MnFeC$_{2}$O$_{6}$ (#148) by MACE-MPA-0 (machine-learned potential) => Hill shear modulus 35.60 GPa, VRH Young's modulus 95.53 GPa, C$_{11}$ 179.0 GPa, C$_{12}$ 92.99 GPa, C$_{13}$ 62.71 GPa, C$_{33}$ 131.4 GPa
Ti$_{4}$MoAl$_{3}$ (#8) by PET-OMAD-S (machine-learned potential) (remark: without LO-TO splitting) => highest phonon wavenumber at q = 0 (without LO–TO splitting) 339 cm^-1
PbFe$_{2}$SnO$_{6}$ (#225) by PET-OMat-S (machine-learned potential) => longitudinal acoustic velocity (polycrystalline average) 5.521 km/s, v$_{t}$ (polycrystal) 2.975 km/s, Debye characteristic temperature from elastic data 432.2 K
SnSi3O8 (C2/m), -2% biaxial strain in the (010) plane by GGA-PBEsol => calculated band gap 3.55 eV
InGaAsSb (#25), biaxially strained by +2.4% in the (100) plane by GGA-PBEsol => unit-cell edge length a 4.220 Å, lattice constant b 4.431 Å, c lattice constant 6.271 Å, ρ$_{calc}$ 5.399 g/cc, average nearest-neighbor distance 2.608 Å, shortest In–neighbor distance in the first coordination shell 2.688 Å
SnGeSi$_{10}$ (#8), biaxially strained by -3% in the (100) plane by r²SCAN (remark: doubtful) => E(ε) − E(0) 26.87 meV/atom
GeSc$_{2}$Se$_{2}$Te$_{2}$ (#44) by HSE06 => calculated band gap 0.91 eV
Nb$_{2}$CGe MAX phase (#194) by r²SCAN => E$_{f}$ -0.63 eV/atom
HfO2 (Pbca) by GGA-PBE => unit-cell edge length a 5.173 Å, lattice constant b 5.317 Å, c lattice constant 10.18 Å, ρ$_{calc}$ 9.985 g/cc, average nearest-neighbor distance 2.103 Å, shortest Hf–neighbor distance in the first coordination shell 2.060 Å [experimental value: a = 5.06, b = 10.017, c = 5.228 Å (diffraction, on the paper's own axes); HfO2 (phase not stated): density = 10.108 g/cm³ (X-ray diffraction)]
SrMnNO$_{2}$ (#123) by r²SCAN => DOS within ~0.2 eV of E$_{F}$ 0.176 states/eV per atom, spin polarization around the Fermi energy 99.95 %, largest atomic spin magnetic moment 2.876 μB
LaIrIn5 (P4/mmm), +0.8% biaxial strain in the (001) plane by GGA-PBE => DOS within ~0.2 eV of E$_{F}$ 0.331 states/eV per atom, E(ε) − E(0) 1.228 meV/atom, avg. in-plane stress (+ = tension) 0.982 GPa
Al$_{2}$S$_{3}$ (#9) by PET-OMAD-S+D3(BJ) (machine-learned potential) => E$_{f}$ -1.13 eV/atom [experimental value: Al2S3 (P61): formation enthalpy = -724 kJ/mol, or -1.501 eV/atom (single crystal, 298 K)]
Sb$_{2}$SeTe$_{2}$, free-standing 2D crystal, +4.8% in-plane biaxial strain by r²SCAN => electron effective mass m* 0.10 m0
face-centered cubic Ni by GGA-PBEsol => DOS within ~0.2 eV of E$_{F}$ 1.649 states/eV per atom, average Fermi velocity 2.857 10⁵ m/s, spin polarization around the Fermi energy -79.51 %, largest atomic spin magnetic moment 0.628 μB, structural energy difference ΔE relative to the bcc phase -102.1 meV/atom [experimental value: ordered moment = 0.62 μB (for Ni, neutron scattering)]
PbSi$_{4}$C$_{5}$ (#160) by GFN1-xTB (tight binding) => electron effective mass m* 0.67 m0
Ga$_{2}$AlNAs$_{2}$ (#156), biaxially strained by +0.75% in the (0001) plane by GGA-PBE => calculated band gap 0.00 eV
SrIn$_{2}$As$_{2}$ (#194), uniaxially strained by -2.4% along [11$\bar{2}$0] by MACE-MPA-0 (machine-learned potential) => min. optical phonon freq. at Γ (imag. as negative) 30.83 cm^-1
Zn$_{2}$HfSnO$_{6}$ (#14), biaxially strained by -1.5% in the (010) plane by MACE-MPA-0 (machine-learned potential) => V/N 11.3 A^3/atom
Hf$_{2}$Ta$_{3}$O$_{10}$ (#12), constrained to the Hf$_{2}$Zr$_{3}$O$_{10}$ lattice by GGA-PBEsol (remark: doubtful) => DOS within ~0.4 eV of E$_{F}$ 0.522 states/eV per atom
InGaO3 (R32) by revPBE => V/N 12.0 A^3/atom [experimental value: InGaO3 (P63/mmc): volume = 11.42 Å³/atom (diffraction)]
In$_{2}$AlSb$_{3}$ (#119), biaxially strained by +1% in the (001) plane by r²SCAN => V/N 33.5 A^3/atom
PtCoAl$_{2}$ (#123) by SevenNet-0 (machine-learned potential) => Hill shear modulus 35.62 GPa, VRH Young's modulus 99.82 GPa, C$_{11}$ 180.8 GPa, C$_{12}$ 151.5 GPa, C$_{13}$ 164.6 GPa, C$_{33}$ 218.1 GPa
Ta$_{2}$Nb$_{2}$AsP$_{3}$ (#8), ε$_{biax}$ = +2.4% in the (010) plane, all other strains zero by optB88-vdW => calculated band gap 0.00 eV
NaOH (#160) by PBE0@PBE => calculated band gap 5.97 eV
ZnSiN$_{2}$ (#160) by PET-OMAD-S (machine-learned potential) => min. optical phonon freq. at Γ (imag. as negative) 173.4 cm^-1
Mn$_{2}$FeTe$_{3}$ (#155), biaxially strained by -2.25% in the (0001) plane by GGA-PBE => DOS within ~0.4 eV of E$_{F}$ 1.011 states/eV per atom, spin polarization around the Fermi energy -38.05 %, largest atomic spin magnetic moment 3.611 μB, E(ε) − E(0) 5.342 meV/atom, avg. in-plane stress (+ = tension) -1.791 GPa
WVC$_{2}$ (#25), biaxially strained by +3% in the (001) plane by MACE-MPA-0 (machine-learned potential) => E(ε) − E(0) 39.49 meV/atom, avg. in-plane stress (+ = tension) 20.57 GPa
MgHfO3 (Pm-3m) by CHGNet 0.3.0 (machine-learned potential) => V/N 13.5 A^3/atom
B1 YN by WC => V/N 14.4 A^3/atom [experimental value: volume = 14.50 Å³/atom (diffraction)]
PbZrO3 (P4mm) by HSE06@PBE => calculated band gap 3.18 eV
KNbO$_{3}$ (#38) by GGA-PBE => ⟨ε$_{∞}$⟩ 5.493 [experimental value: electronic permittivity = 4.5 (single crystal, at 1060 nm, square of refractive index at 1.06 um)]
Ti$_{2}$AlC MAX phase (#194) by BLYP => DOS within ~0.2 eV of E$_{F}$ 0.374 states/eV per atom